Simulation summary

| Crystal | Space group | System | Functional | Remark | Result | lab value |
|---|---|---|---|---|---|---|
| GaLu₂Te | R-3m | - | HSE06 hybrid DFT | - | density of electronic states g(E) within roughly 0.2 eV on either side of the Fermi level 0.291 states/eV per atom; Fermi-surface average of v_F 7.190 10⁵ m/s | - |
| HfPt2Ga | P63/mmc | - | PET-MAD-S 1.6 (machine-learned potential) | - | lowest zone-center optical phonon frequency (negative if imaginary) 58.56 1/cm | - |
| AlIn₃N₂SbP | Cm | - | r2SCAN meta-GGA | without LO-TO splitting | maximum zone-center phonon frequency (no LO-TO splitting) 661 1/cm | - |
| BaBO₃ | P1 | - | r2SCAN meta-GGA | doubtful | direction-averaged hole mass m_h (harmonic mean) 3.739 mₑ | - |
| CaZrCo2 | P4/mmm | - | vdW-DF-cx | - | spin polarization near the Fermi level 10.04 %; largest on-site spin moment 0.411 Bohr magnetons | - |
| InGa2P3 | C2221 | on the lattice of InGa2As3 | AM05 | - | calculated E_g (direct) 0.583 eV | - |
| Ga₂CdBa₂O₆ | C2/m | - | r2SCAN meta-GGA | - | E_f -2.13 eV/atom | - |
| GaW₂Si₃ | P4mm | - | r2SCAN meta-GGA | - | e-ph resistivity at room temperature (I ∥ ab) 17.20 micro-ohm cm; e-ph resistivity at room temperature (I ∥ c) 52.99 micro-ohm cm; EPC constant λ 0.256; electronic mean free path ℓ at room temperature 8.690 nm | - |
| BaS₃ (barium trisulfide) | Aea2 | uniaxially strained by +1.2% along [010] | r2SCAN meta-GGA | - | lowest zone-center optical phonon frequency (negative if imaginary) 45.53 1/cm; mean electronic dielectric constant ε_∞ 4.524; direction-averaged n(0) 2.127 | - |
| In₃Sc₂La | P4/mmm | - | r2SCAN meta-GGA | - | mean atomic volume 25.0 A^3/atom | - |
| VN (vanadium(III) nitride) | P-62m | - | DFT (PBEsol) | - | density of electronic states g(E) within roughly 0.2 eV on either side of the Fermi level 0.319 states/eV per atom | - |
| LuNbO₄ (lutetium orthoniobate) | Cmc2₁ | - | r²SCAN+D3(BJ)-ATM | - | direction-averaged hole mass m_h (harmonic mean) 1.893 mₑ | - |
| GaCaH₅ | P2₁ | - | r²SCAN+D3(BJ) | - | mean atomic volume 10.3 A^3/atom | - |
| Sn₃AsO₄F₃ | R3 | - | SevenNet-0 (machine-learned potential) | - | c44 12.34 GPa; Poisson's ratio from the Hill-averaged bulk and shear moduli 0.118; aggregate compressional wave velocity V_P 2.272 km/s; transverse sound velocity v_t of the polycrystalline aggregate 1.495 km/s; θ_D from the mean sound velocity 180.0 K | - |
| SnGa₂Au₂ | P-3m1 | - | DFT (PBEsol) | without LO-TO splitting | maximum zone-center phonon frequency (no LO-TO splitting) 162 1/cm | - |
| 6H-SiC | P63mc | -1% biaxial strain in the (10-10) plane | DFT (PBEsol) | - | static k value 10.5 | unstrained SiC (6H, P63mc): static permittivity = 10 (300 K) |
| V₃Ge | P4/mmm | - | r²SCAN+SOC | - | E_f -0.30 eV/atom | V3Ge (cubic, Pm-3n): formation enthalpy = -141.2 kJ/mol (298 K) |
| La5ScIn2N2 | I4/mmm | - | SevenNet-0 (machine-learned potential) | without LO-TO splitting | maximum zone-center phonon frequency (no LO-TO splitting) 471 1/cm | - |
| RbSbTe2 | R-3m | - | DD-PBE0 | - | calculated E_gap 1.02 eV | - |
| Ca₂V₂O₇ (calcium pyrovanadate) | P-1 | uniaxial ε_[010] = +3%, ε_⊥ = 0 | r2SCAN meta-GGA | - | mean NN distance 1.830 Å; d_min(V–first shell) 1.663 Å; longest V bond length in the first coordination shell 2.066 Å | - |
| B4 magnesium monoxide | - | - | HSE06 hybrid DFT | - | calculated E_gap 5.19 eV | MgO (Fm-3m): band gap = 7.8 eV (direct) |
| Au₃Pt₂Sr | P6/mmm | - | DFT (PBEsol) | - | lowest zone-center optical phonon frequency (negative if imaginary) 48.39 1/cm | - |
| HfNbC2 | R-3m | +1% biaxial strain in the (11-20) plane | r2SCAN meta-GGA | - | lattice parameter along the a axis 3.237 Å; c-axis lattice parameter 15.97 Å; crystal density 10.23 g/cm3; mean NN distance 2.272 Å; d_min(C–first shell) 2.261 Å; longest C bond length in the first coordination shell 2.321 Å | - |
| AuPt₅ | P4/mmm | pressure: 10 GPa | EAM (force field) | - | lowest zone-center optical phonon frequency (negative if imaginary) 54.37 1/cm | - |
| TaCaNO₂ | P4mm | - | r2SCAN meta-GGA | doubtful: two programs disagree under PBEsol | calculated E_g (direct) 2.603 eV | TaCaNO2 (orthorhombic perovskite, Pnma): band gap = 2.4 eV (powder, diffuse reflectance) |
| InBa₃O | Pm-3m | - | r2SCAN meta-GGA | - | lattice parameter along the a axis 5.504 Å; crystal density 5.406 g/cm3; mean NN distance 2.980 Å; mean O–neighbor distance (6 nearest neighbors) 2.752 Å | - |
| AgAu₃ | Pmm2 | - | DFT (PBEsol) | - | EPC constant λ 0.200; electronic mean free path ℓ at room temperature 28.85 nm | - |
| InBSb2 | P-4m2 | +0.8% uniaxial strain along [001] | HISS+SOC | - | density of electronic states g(E) within roughly 0.2 eV on either side of the Fermi level 0.024 states/eV per atom | - |
| HfSiS₄ | I4₁/amd | - | r2SCAN meta-GGA | - | mean atomic volume 20.9 A^3/atom | - |
| TlRb₂I₃ | Immm | ε_biax = -1.5% in the (001) plane | HISS+SOC | - | calculated E_gap 3.75 eV | - |
| Zn₂SrF₆ | P-31m | uniaxially strained by -1% along [1-100] | DFT (PBEsol) | - | mean atomic volume 14.1 A^3/atom | - |
| ZnCrF6 | R-3 | +1.2% uniaxial strain along [0001] | DFT (PBEsol) | without LO-TO splitting | maximum zone-center phonon frequency (no LO-TO splitting) 624 1/cm | - |